DFT results

B2SbP in No. 115 by DFT-LDA → mean atomic volume 14.1 Å3/atom
Ca12Bi2PSb3O3 in Fmm2 by SevenNet-0+D3(BJ) (machine-learned potential) → mean atomic volume 24.6 Å3/atom
zinc-blende HgSe in No. 216 by PET-OMAD-S (machine-learned potential) → mean atomic volume 28.8 Å3/atom [observed: volume = 28.07 Å³/atom (diffraction)]
Ru-Al compound RuAl2 in No. 164 by DFT (PBEsol) → mean atomic volume 14.7 Å3/atom
cubic double perovskite Sr2ScTaO6 by DFT (PBEsol) → mean atomic volume 13.2 Å3/atom
ordered W0.5Mo0.5 in No. 25 by r2SCAN meta-GGA → mean atomic volume 15.8 Å3/atom
TaNb3 in Fm-3m by DFT (PBE) → mean atomic volume 18.1 Å3/atom
ordered ZnSe0.5Te0.5 in No. 160 by DFT (PBEsol) → mean atomic volume 25.1 Å3/atom
CdSnP2 (cadmium tin phosphide) in No. 160 by MACE-MPA-0 (machine-learned potential) → mean atomic volume 26.5 Å3/atom
rock-salt CaSe by PBEsol+D3(BJ) → mean atomic volume 24.4 Å3/atom
Al2NP in No. 115 by r2SCAN meta-GGA → mean atomic volume 14.7 Å3/atom
rhombohedral Bi in No. 166 by r2SCAN meta-GGA → mean atomic volume 36.7 Å3/atom [observed: volume = 34.99 Å³/atom (4 K, diffraction)]
ScAsSe2Te in No. 160 by PET-OMAD-S+D3(BJ) (machine-learned potential) → mean atomic volume 22.6 Å3/atom
Y3AlIn2N6 (yttrium aluminum indium nitride) in No. 156 by SevenNet-0 (machine-learned potential) → mean atomic volume 16.5 Å3/atom
TiVO4 (titanium vanadium oxide) in No. 119 by CHGNet 0.3.0 (machine-learned potential) → mean atomic volume 11.7 Å3/atom
SrCaTi2O6 in P4/mmm by r2SCAN meta-GGA → mean atomic volume 11.7 Å3/atom
RuPd in P4/mmm by DFT (PBEsol) → mean atomic volume 13.9 Å3/atom
BaCd2P2 (barium cadmium phosphide) in No. 164 by DFT (PBE) → mean atomic volume 26.1 Å3/atom
Ag2SbPS6 in No. 8 by DFT (PBEsol) → mean atomic volume 21.7 Å3/atom
B27 TiSi by DFT-LDA → mean atomic volume 14.2 Å3/atom
Cs4SnPb3F12 in Im-3m by DFT (PBEsol) → mean atomic volume 21.8 Å3/atom
LuOBiS2 in No. 129 by SevenNet-l3i5+D3(BJ) (machine-learned potential) → mean atomic volume 20.6 Å3/atom
HfSnGe2O8 in No. 2 by SevenNet-l3i5 (machine-learned potential) → mean atomic volume 11.2 Å3/atom
LaAlFe2O6 (lanthanum aluminum iron oxide) in No. 155 by DFT (PBEsol) → mean atomic volume 10.4 Å3/atom
Pd-Sn compound PdSn4 in No. 68 by PET-OMAD-S (machine-learned potential) → mean atomic volume 23.5 Å3/atom [observed: volume = 23.55 Å³/atom (diffraction)]
LaCuOSe in No. 129 by MACE-MPA-0 (machine-learned potential) → mean atomic volume 18.4 Å3/atom [observed: volume = 18.19 Å³/atom (diffraction)]
Zn3S2Se in No. 8 by DFT (PBE) → mean atomic volume 21.7 Å3/atom
TiAl2GaO6 in R3 by SevenNet-l3i5 (machine-learned potential) → mean atomic volume 9.6 Å3/atom
epsilon-Ag3Sn in No. 59 by DFT (PBE) → mean atomic volume 19.5 Å3/atom [observed: volume = 18.49 Å³/atom (diffraction)]
CsRbAgSbI6 in P4mm by PET-MAD-S 1.6 (machine-learned potential) → mean atomic volume 43.8 Å3/atom
PbScAlSnO6 in No. 146 by DFT-LDA → mean atomic volume 11.6 Å3/atom
Co-Fe-Ni compound Co3Fe2Ni in No. 25 by EAM (force field) → mean atomic volume 11.2 Å3/atom